We ran GGA-PBEsol on β-NbNO and found that its volume is 10.5 Å³/atom. Measurements on NbNO (P21/c) find a volume of 10.65 Å³/atom (diffraction).
When tetragonal SnPbCs2Cl6 (space group No. 83) is calculated with GGA-PBEsol, the volume is 33.7 Å³/atom.
We ran PET-MAD-S 1.6 (machine-learned potential) on triclinic Pb3SnGe4Si4 (space group No. 1) and found that its volume is 26.6 Å³/atom.
We ran GGA-PBE on orthorhombic NiCoSi (space group No. 62) and found that its volume is 10.9 Å³/atom.